Calculations on a mercury dopant on a gallium site in Ga<sub>2</sub>Ti<sub>6</sub>N [#123] (1/8 substitution) with HISS yield a density of states N(E) averaged over approximately E<sub>F</sub> ± 0.4 eV of 0.589 states/eV per atom.
Calculations on Ti substituting for V in LuVO4 [Cmcm] (1 in 6) with HSE06 hybrid DFT (remark: doubtful: the run may have ended in a false, metastable or unconverged electronic or spin state) yield a calculated widest band gap in the vicinity of the Fermi level of 3.928 eV, a calculated gap between the highest occupied and lowest unoccupied levels of 0.402 eV and a maximum local spin moment of 0.367 μ_B. In experiments on undoped LuVO4 (I41/amd), the band gap is 3.79 eV (normal-incidence reflectance maximum).